Formula & measured & Method & Mean atomic volume [A^3/atom] \\
\hline
3R-molybdenum disulphide & volume = 17.73 Å³/atom (diffraction) & LDA & 16.8 \\